Computed values

osmium sesquisilicide (Os$_{2}$Si$_{3}$) (space group Pbcn, no. 60) by rVV10 => mean atomic volume 15 Å^3/atom; vs lab value: volume = 13.74 Å³/atom (diffraction)
Ag3PO4 (space group P-43n) by HSE06 => unit-cell edge length a 6.070 Å; vs lab value: a = 6 Å (cubic, H2_1 type)
rock-salt titanium carbide by r²SCAN+rVV10 => unit-cell edge length a 4.321 Å; vs lab value: a = 4.33 Å
orthorhombic silicon disulfide by r²SCAN0 => calculated bandgap 5.0 eV
γ-CsPbI3 (space group Pnma) by HSEsol => mean atomic volume 47 Å^3/atom; vs lab value: volume = 44.51 Å³/atom (295 K, diffraction)
SrAuSi3 (space group I4mm) by r2SCAN => heat of formation -0.4 eV atom⁻¹
samaria (Sm$_{2}$O$_{3}$) (space group C2/m, no. 12) by LAK => unit-cell edge length a 14.454 Å, b lattice parameter 3.642 Å, lattice parameter c 8.944 Å, β angle 100.22 degrees; vs lab value: a = 14.16, b = 3.621, c = 8.84 Å (powder X-ray diffraction, on the paper's own axes)
Cr3B4 (space group Immm) by optB88-vdW => unit-cell edge length a 2.937 Å, b lattice parameter 2.931 Å, lattice parameter c 13.012 Å; vs lab value: a = 2.949, b = 2.992 Å (powder, X-ray diffraction, on the paper's own axes)
indium vanadate-III by PBE0, Reuss's bound, as under hydrostatic pressure => bulk modulus K 85 GPa; vs lab value: bulk modulus = 69 GPa (CrVO4-type)
iridium(III) sulfide (Ir$_{2}$S$_{3}$) (space group Pbcn, no. 60) by PBE0 => calculated bandgap 2.5 eV
tantalum trichloride (TaCl$_{3}$) (space group C2/m, no. 12) by PBEsol => calculated bandgap 0.3 eV
columbite nickel niobate by r²SCAN+D4 => mean atomic volume 11 Å^3/atom; vs lab value: volume = 11.16 Å³/atom (diffraction)